Calculated properties

Formula, Space group, System, Functional, Remark, Result, observed
Sn2STe2Se, P2/m, -, PBE+D3(BJ), -, volumetric mass density 6.056 g cm⁻³; avg. NN distance rNN 2.778 Å; cell length a 6.826 Å; b-axis lattice constant 3.921 Å; c 12.37 Å; lattice parameter β (conventional cell) 91.91 deg, -
cubic aluminum arsenide, -, -, DFT-r2SCAN, -, mean atomic volume 23 Å^3/atom, volume 22.67 Å³/atom (diffraction)
Sc2InGaO6, R3, "neutral Ga-on-Sc antisite defect (GaSc) (site 1 of 2), relative to the pure elements, supercell of 40 atoms", DFT-PBEsol, -, E_f 4.4 eV, -
TiMoCu2(100) surface, Pmn21, 8.8 Å thin film, vdW-DF, -, density of states N(E) averaged over approximately EF ± 0.2 eV 0.924 states/eV per atom, -
K4TaNb3S12, R3m, -, DFT-PBEsol, -, mean atomic volume 23 Å^3/atom, -
Pb4SSe3, P4/mmm, "(110) surface, 6.0 Å film", DFT-PBEsol, -, ionisation energy 4.4 eV, -
Mg2AlIn3S8, R-3m, -, DFT (LDA), doubtful: it includes the strain energy of another functional's geometry, formation energy from the elements -1.0 eV/atom, -
NiFe(100) surface, C2/m, 16.4 Å thin film, DFT-PBE, -, avg. NN distance rNN 2.459 Å; separation of the film's two opposite outermost atomic planes 14.31 Å; shortest interatomic distance 2.447 Å, -
Ba2ZrRuO6, P4/mmm, -, DFT-PBEsol, -, volumetric mass density 6.877 g cm⁻³; avg. NN distance rNN 2.186 Å; cell length a 5.765 Å; c 4.090 Å; average bond length from Ba to its 12 closest atoms 2.886 Å, -
GST124 (GeSb2Te4), -, "Pb dopant on a Sb site (PbSb) (site 2 of 2) in a sheet, Pb doping level: 12.5%", DFT-r2SCAN, doubtful, work function Φ 5.0 eV, -
Zn5SeTe4(100) surface, I-4, 9.5 Å thin film, DFT-PBEsol, -, ionisation energy 5.3 eV, -
Sn2CdZnO4, P4/mmm, -, DFT-HSE06, -, theoretical E_gap 0.0 eV, -
SnSi5N8, Pm, "neutral interstitial Sn (Sn_i), relative to the pure elements, supercell of 28 atoms", PBEsol+D3(BJ), doubtful: it includes the strain energy of another functional's geometry, E_f 2.8 eV, -
In2GaAlN4(11-20) surface, P3m1, 8.4 Å thin film, DFT-PBE, -, theoretical direct band gap 0.781 eV, -
Ge2PbC3, P3m1, "sheet, 1 layer", rev-vdW-DF2, -, density of states N(E) averaged over approximately EF ± 0.2 eV 0.172 states/eV per atom, -
NiAg2Cu2Al5, Cm, -, DFT-PBEsol, -, shortest interatomic distance 2.345 Å, -
indium fluoride (InF3), R-3c, "(11-20) slab, 5.4 Å thin film", DFT (LDA), -, ionisation energy 9.8 eV, -
Ga2NP(11-20) surface, P3m1, 3.5 Å thin film, DFT-PBEsol, -, ionisation energy 5.5 eV, -
Li4MgHg2Ge, R3m, -, DFT-PBEsol, -, density of states N(E) averaged over approximately EF ± 0.2 eV 0.247 states/eV per atom; G_VRH 20.88 GPa; Young's modulus (Voigt–Reuss–Hill average) 53.78 GPa; stiffness matrix element C11 81.25 GPa; stiffness matrix element C12 27.65 GPa; stiffness matrix element C13 16.43 GPa, -
O3-NaCoO2, R-3m, "(11-20) surface, 10.1 Å film", DFT-HSE06, -, theoretical E_gap 2.5 eV, -
GaBP2, P3m1, -, PET-MAD-S 1.6 (machine-learned potential), -, bulk elastic modulus 112 GPa, -
WMoTe4, Cm, "sheet, 1L", PBE+D3(BJ), -, formation energy from the elements 0.0 eV/atom, -
Sc2InAl3N6, P3m1, -, MACE-MPA-0 (machine-learned potential), -, bulk elastic modulus 156 GPa, -
Ga2SeS, P3m1, "sheet, 2 ML", PBE+D3, doubtful, average electron effective mass 0.43 m₀, -